GeO4Zn2 in #74 by HSE => atomic volume 11 Å³ per atom; vs experiment: GeO4Zn2 (R-3): volume 13.41 Å³/atom (diffraction)
CoRu2Ta in #123 by GGA-PBEsol => atomic volume 13 Å³ per atom
Cd2MgSe3 in #36, +2% biaxial strain parallel to (001) by PET-OMAD-S (machine-learned potential) => atomic volume 28 Å³ per atom
AtFr in #221 by PET-MAD-S 1.6 (machine-learned potential) => atomic volume 60 Å³ per atom